Calculated properties

With HSE06, we obtain for Pb3GeSe4 (P4/mmm) a ΔEf of -0.5 eV/atom.
With r2SCAN, we obtain for CoNiCuSn2 (P3m1) (+1% (11-20) biaxial strain) (remark: without LO-TO splitting) a highest Γ-point phonon frequency of 266 cm^-1.
With HSE06, we obtain for WP (P63/mmc) (atoms initially in the NiAs-type arrangement) (remark: doubtful: it includes the strain energy of another functional's geometry) an energy relative to the Pnma phase of 55.28 meV/atom.
Calculations on Y4AsBiSb2 (Cmmm) with PBEsol yield an incompressibility of 68 GPa.
Calculations on La3Te2S (P-3m1) (under 6 GPa pressure) with SCAN+rVV10 yield a D(E) averaged from about 0.2 eV below to about 0.2 eV above EF of 0.591 states/eV per atom.
Calculations on Cu2SiS2Te (Imm2) with evGW0@r2SCAN yield a theoretical VBM–CBM gap of 1.2 eV.
With optB88-vdW, we obtain for ZrV4W (F-43m) (under 3 GPa pressure) a D(E) averaged from about 0.2 eV below to about 0.2 eV above EF of 1.419 states/eV per atom.
Calculations on wurtzite GaP (under 1.5 GPa pressure) with evGW0@PBEsol yield a theoretical smallest direct gap of 2.323 eV. Experiment gives GaP (P63mc) a band gap of 2.19 eV (nanostructure, film, 10 K, photoluminescence excitation).
Calculations on CrAu4 (C2/m) (+3% (001) biaxial strain) with HSE06 yield a theoretical VBM–CBM gap of 0.0 eV.
Calculations on K6O2Se (P-31m) with LDA yield a lowest optical phonon frequency at Γ (imaginary shown as negative) of 12.60 cm^-1.
With SevenNet-l3i5 (machine-learned potential), we obtain for Ba2TiPbO6 (Amm2) (remark: without LO-TO splitting) a highest Γ-point phonon frequency of 658 cm^-1.
With CHGNet 0.3.0 (machine-learned potential), we obtain for ordered In0.4Al0.6N (R3m) (under 5 GPa pressure) a V/N of 12 A^3/atom.
With MS-B86bl, we obtain for PbWO4 (Cmcm) a theoretical smallest direct gap of 1.578 eV. As measured, PbWO4 (scheelite, I41/a) has a band gap of 3.9 eV.
With PBEsol, we obtain for Ca3W2P6 (I4/mmm) a D(E) averaged from about 0.4 eV below to about 0.4 eV above EF of 0.511 states/eV per atom.
With PET-OMat-S (machine-learned potential), we obtain for CaAu2GeS4 (I222) a ΔEf of -0.7 eV/atom.
Calculations on VSe2 (P63/mmc) (at the lattice parameters of VS2) with rVV10 yield a D(E) averaged from about 0.2 eV below to about 0.2 eV above EF of 0.485 states/eV per atom, a spin polarization near EF of -23.88 % and a largest local spin magnetic moment μ_spin of 0.708 μ_B.
With PET-OMat-S+D3(BJ) (machine-learned potential), we obtain for ordered Ga0.5Al0.5N (Pmmn) (-2% (100) biaxial strain) a V/N of 9 A^3/atom.
Calculations on Na2Li2TiO4 (C2/m) with HSE06 yield a theoretical VBM–CBM gap of 4.2 eV.
With HISS, we obtain for Be2CdPbSe4 (I-4) a lowest optical phonon frequency at Γ (imaginary shown as negative) of 51.52 cm^-1.
Calculations on InAl2N3 (P-3m1) (at 12 GPa) with HSE06 yield a theoretical smallest direct gap of 4.694 eV.
Calculations on Sn3Se4Te2 (P-3m1) (under uniaxial strain of -0.8% in the [11-20] direction) with r2SCAN+D3(BJ) yield a cell parameter a of 3.918 angstrom, a unit cell dimension c of 19.19 angstrom, a ρ of 6.067 g/cm3, an average nearest-neighbour interatomic distance of 2.771 angstrom, a shortest Sn nearest-neighbour distance of 2.732 angstrom and a longest Sn–neighbour distance in the first coordination sphere of 2.904 angstrom.
With HSE06, we obtain for NiRu (Pm-3m) (at the lattice parameters of NiMn) (remark: doubtful; without LO-TO splitting) a highest Γ-point phonon frequency of 244 cm^-1.
With r2SCAN+D3(BJ), we obtain for Hf2ZrVN4 (Pmmm) (at the lattice parameters of Hf2ZrTiN4) a D(E) averaged from about 0.2 eV below to about 0.2 eV above EF of 0.289 states/eV per atom, a spin polarization near EF of 2.56 % and a largest local spin magnetic moment μ_spin of 1.926 μ_B.
Calculations on In4GaP2Sb3 (R3m) (at the lattice parameters of In4GaAs2Sb3) with PET-OMat-S (machine-learned potential) (remark: without LO-TO splitting) yield a highest Γ-point phonon frequency of 278 cm^-1.
With HSE06, we obtain for CuAu-I ordered In0.5Ga0.5As (P-4m2) (under uniaxial strain of +3% in the [001] direction) a theoretical smallest direct gap of 0.514 eV, a strain energy of 5.010 meV/atom and a uniaxial stress σ (positive in tension) of 2.171 GPa. Experimentally, In0.5Ga0.5As (alloy, F-43m) has a band gap of 0.72 eV (polycrystal, 300 K, direct, n = 5e16 to 2.5e18 cm-3, photoconductivity).
With AM05, we obtain for LaNiGe3 (Fmm2) a theoretical VBM–CBM gap of 0.0 eV.
Calculations on Sc2Zr3Zn2 (R3m) with r2SCAN (remark: doubtful: the average over energy may be far from the value at the Fermi level itself, and can even change the other way) yield a D(E) averaged from about 0.2 eV below to about 0.2 eV above EF of 0.508 states/eV per atom.
With r2SCAN, we obtain for cubic perovskite BaNbO3 a V/N of 14 A^3/atom. In the lab, it shows a volume of 13.18 Å³/atom (diffraction).
With PBEsol, we obtain for BeZnPb2Sb3P (P1) a V/N of 28 A^3/atom.
With PBEsol, we obtain for Sc3Pd2Ni (P4/mmm) (under uniaxial strain of -3% in the [110] direction) a V/N of 17 A^3/atom.
Calculations on NaAlTe2 (I-42d) (at the lattice parameters of AgAlTe2) with MVS yield a theoretical VBM–CBM gap of 3.5 eV.
Calculations on ZrPd3 (I4/mmm) with PBEsol yield a mean ρ0 × λ over crystal directions of 16.19 10⁻¹⁶ Ω m², a resistivity–mean free path product in the basal plane of 16.07 10⁻¹⁶ Ω m², a c-axis resistivity–mean free path product of 16.43 10⁻¹⁶ Ω m², a Poisson's ratio νH in the Hill approximation of 0.319, a polycrystalline longitudinal sound velocity of 5.239 km/s and a polycrystalline shear wave velocity of 2.701 km/s.